How well do first-principles methods describe åkermanite-type Ba2CoGe2O7?

### Lattice constant c
| source | value | notes |
|---|---|---|
| DFT-r2SCAN | 5.563 Å | calculated |
| PBE+U | 5.62 Å | calculated |
| measured | 5.537 Å | tetragonal, isostructural to Ba2CuGe2O7, single crystal, 10 K, neutron diffraction |
| measured | 5.56 Å | tetragonal melilite, single crystal, 300 K, single-crystal neutron diffraction |
| measured | 5.561 Å | 300 K, diffraction |

### Lattice constant a
| source | value | notes |
|---|---|---|
| PBE+U | 8.462 Å | calculated |
| DFT-r2SCAN | 8.386 Å | calculated |
| measured | 8.392 Å | 300 K, diffraction |

### Volume
| source | value | notes |
|---|---|---|
| DFT-r2SCAN | 16.3 Å³/atom | calculated |
| PBE+U | 16.77 Å³/atom | calculated |
| DFT-HSE06 | 16.38 Å³/atom | calculated |
| r2SCAN+U | 16.35 Å³/atom | calculated |
| r2SCAN+U+rVV10 | 16.14 Å³/atom | calculated |
| measured | 16.32 Å³/atom | 300 K, diffraction |

### Néel temperature
| source | value | notes |
|---|---|---|
| r2SCAN+U | 6.2 K | calculated |
| measured | 6.7 K | roughly, by neutron diffraction, on a single crystal |
| measured | 7 K | approximate |

### Net moment
| source | value | notes |
|---|---|---|
| r2SCAN+U | 0 μB/atom | calculated |
| PBE+U | 0 μB/atom | calculated |
| r2SCAN+U+rVV10 | 0 μB/atom | calculated |
| DFT-r2SCAN | 0 μB/atom | calculated |
| DFT-HSE06 | 0 μB/atom | calculated |
| measured | 0.275 μB | saturation moment per atom, in a saturating field, in the basal plane, 4 K, magnetization |
| measured | 0.2583 μB | saturation moment per atom, in a saturating field, along c, 0.5 K, pulsed-field magnetization |

### Static dielectric constant
| source | value | notes |
|---|---|---|
| r2SCAN+U and HSE06 | 8.84 | calculated |
| measured | 8 | along c, low-temperature THz transmission |